DFT results

According to DD-RSH-CAM, a neutral Te interstitial in BaTe [Pm-3m] (32-atom cell) has a theoretical maximum gap around the Fermi energy of 1.169 eV and a theoretical energy separation between the highest filled and lowest empty states of 1.169 eV.

At the DFT-HSE06 level, K2MgH4Cr2O10 [P-1] shows a theoretical maximum gap around the Fermi energy of 4.267 eV and a theoretical energy separation between the highest filled and lowest empty states of 4.267 eV.

According to r2SCAN+D4, the neutral H interstitial in Ga5AlAs2Sb4 [Pmm2] (24-atom cell) has a theoretical maximum gap around the Fermi energy of 0.336 eV and a theoretical energy separation between the highest filled and lowest empty states of 0.000 eV.

Measurements on Bi2O3 (P21/c) find a band gap of 2.8 eV (approximate). According to DFT-HSE06, HP-Bi2O3 has a theoretical maximum gap around the Fermi energy of 2.731 eV and a theoretical energy separation between the highest filled and lowest empty states of 2.731 eV.

At the r2SCAN+rVV10 level, La2CoNiO6 [R-3] shows a theoretical maximum gap around the Fermi energy of 0.402 eV and a theoretical energy separation between the highest filled and lowest empty states of 0.402 eV.

At the DFT-HSE06 level, a neutral In-on-Al antisite in InGa3Al2P6 [C2] (36-atom cell) shows a theoretical maximum gap around the Fermi energy of 2.252 eV and a theoretical energy separation between the highest filled and lowest empty states of 2.252 eV.

In the lab, undoped Mg3V2O8 (Cmce) shows an optical gap of 3.85 eV (fundamental absorption boundary, optical absorption). According to DFT-HSE06, P on the O site (3-fold site) in Mg3V2O8 [R-3m] (1 in 32) has a theoretical maximum gap around the Fermi energy of 1.508 eV, a theoretical energy separation between the highest filled and lowest empty states of 1.508 eV, a net magnetic moment of the simulation cell (spin only) of 1 Bohr magnetons and a largest local magnetic moment (spin contribution) of 0.319 Bohr magnetons.

As measured, undoped AgAlSe2 (I-42d) has a band gap of 2.55 eV. According to DFT-HSE06, Na on the Al site in chalcopyrite AgAlSe2 (1 in 8) has a theoretical maximum gap around the Fermi energy of 2.190 eV and a theoretical energy separation between the highest filled and lowest empty states of 0.000 eV.

According to DD-RSH-CAM+SOC, Rb3BAs2 [C2/c] (remark: doubtful: differences from other cells or methods may come from unequal k-meshes, smearings or other settings) has a theoretical maximum gap around the Fermi energy of 2.610 eV and a theoretical energy separation between the highest filled and lowest empty states of 2.610 eV.

According to DFT-HSE06, the neutral H interstitial in MgZnGe3O8 [Cm] (26-atom cell) has a theoretical maximum gap around the Fermi energy of 4.210 eV and a theoretical energy separation between the highest filled and lowest empty states of 0.000 eV.

In the lab, CuCNS (R3m) shows a band gap of 3.6 eV (beta, hexagonal (rhombohedral), powder, UV-visible absorption). According to mBEEF, 3R beta-CuCNS [R3m] has a theoretical maximum gap around the Fermi energy of 2.538 eV and a theoretical energy separation between the highest filled and lowest empty states of 2.538 eV.

At the DFT-HSE06 level, Zn on the Hg site in HgCN2 [P2_1/c] (12.5% Zn) shows a theoretical maximum gap around the Fermi energy of 3.017 eV and a theoretical energy separation between the highest filled and lowest empty states of 3.017 eV.